DFT results

Pb2STe [P4/mmm, tetragonal]
functional: LAK
volume: 33 Å³/atom

(110)-oriented AlCuNi surface [I4mm, tetragonal], 6.2 Å film
functional: LDA
vacuum work function: 4.9 eV

MoSi2-type FeAl2 [I4/mmm], (100) surface, 7.4 Å film
functional: r2SCAN+rVV10
remark: doubtful: it includes the strain energy of another functional's geometry
E_surf: 3.1 J/m^2

β-ditantalum nitride
functional: r²SCAN
volume: 13 Å³/atom

RhRu5 [C2/m, monoclinic]
functional: PET-OMat-S (machine-learned potential)
volume: 14 Å³/atom

AlNb4Te8 [F-43m, cubic]
functional: PBE
volume: 28 Å³/atom

(11-20)-oriented hexagonal lithium peroxide surface [P6_3/mmc, hexagonal], 4.7 Å film
functional: PBE
avg. NN distance r_NN: 1.730 Å
film thickness t from the outermost nuclear positions: 3.132 Å
minimum nearest-neighbour distance: 1.546 Å

CdZnO2 [Pmc21], (010) surface, 18.0 Å film
functional: SevenNet-0 (machine-learned potential)
E_surf: 0.7 J/m^2

AlGa2P3 [P3m1, trigonal], Zn atom occupying a Ga lattice site (site 2 of 2), 1 in 8
functional: PET-OMAD-S (machine-learned potential)
substitution energy: 0.9 eV

NbN (niobium nitride) [P-3m1, trigonal], Cl atom occupying a N lattice site, 1 in 18
functional: PBEsol
substitution energy: 3.2 eV

CoNiRu [P3m1, trigonal]
functional: PBE
density of states within about 0.2 eV of the Fermi energy: 1.416 states/eV per atom
average band velocity magnitude at E_F: 2.917 10⁵ m/s
spin polarisation of the electronic states near the Fermi level: -18.89 %

CoGeIrSi, (100)-oriented film, about 14 Å thick (on the ordered crystal's own axes), with Ta for the outermost Ge
functional: RPBE
density of states within about 0.2 eV of the Fermi energy: 0.457 states/eV per atom

SnGe [P3m1], (11-20) surface, 8.6 Å film, hydrogen-capped
functional: PET-MAD-S 1.6 (machine-learned potential)
surface formation energy with respect to the bulk and H2 molecules: 0.415 J/m^2

HfZrO4 (HZO) [Pc, monoclinic]
functional: TPSS
remark: doubtful: it includes the strain energy of another functional's geometry
heat of formation: -3.6 eV/atom

HfN4Ti3 [Cmmm, orthorhombic], Bi atom occupying a Ti lattice site (site 1 of 2), 1 in 12
functional: PBEsol
density of states within about 0.4 eV of the Fermi energy: 0.413 states/eV per atom

zinc-blende indium phosphide [F-43m, cubic]
functional: PBE+D4
volume: 26 Å³/atom
experimental value: volume 25.27 Å³/atom (diffraction)